At the r²SCAN level, half-Heusler YAuSn shows an energy of formation of -0.96 eV/atom.

At the r2SCAN+D4 level, α-molybdenum(IV) telluride shows an energy of formation of -0.31 eV/atom. Measurements on MoTe2 (P21/m) find a formation enthalpy of -84 kJ/mol (powder, 298.15 K, quoted from O'Hare and Hope).